cubic CuAlF4 in #215, pressurized to 4 GPa by PBEsol -> V/N 12.8 A^3/atom
ramsdellite TiO2 in Pnma, -1.2% uniaxial strain along [001] by GFN1-xTB (tight binding) -> V/N 9.8 A^3/atom; vs measured: unstrained TiO2 (Pnma): volume = 11.43 Å³/atom (diffraction)
tetragonal CoGaGe in #129, +1.2% (001) biaxial strain by PBEsol -> V/N 14.2 A^3/atom
orthorhombic Zr4TiTaN6 in #38 by r2SCAN -> V/N 11.4 A^3/atom
trigonal Hf3PtSe8 in #164, -4.5% (0001) biaxial strain by rev-vdW-DF2 -> V/N 22.7 A^3/atom
Ni2CuIn2 in P3m1 by LDA -> V/N 15.0 A^3/atom
monoclinic CaVI4 in #10 by PET-OMat-S+D3(BJ) (machine-learned potential) -> V/N 34.6 A^3/atom
rhombohedral Rb3K2LiSb2 in #166 by PET-OMat-S+D3(BJ) (machine-learned potential) -> V/N 38.1 A^3/atom
laitakarite (Bi4Se3), -2.4% uniaxial strain parallel to [0001] by rVV10 -> V/N 31.6 A^3/atom; vs measured: unstrained Bi4Se3 (R-3m): volume = 30.08 Å³/atom (diffraction)
In6N4PAs in P3m1, -2% biaxial strain in the (0001) plane by r2SCAN -> V/N 18.5 A^3/atom
trigonal Cu2CrGaO4 in #164, moments aligned in the same direction by N12 (remark: doubtful: the cell isn't fully relaxed) -> V/N 10.8 A^3/atom
orthorhombic InAl3P4 in #38, +1% (100) biaxial strain by MACE-MPA-0 (machine-learned potential) -> V/N 22.4 A^3/atom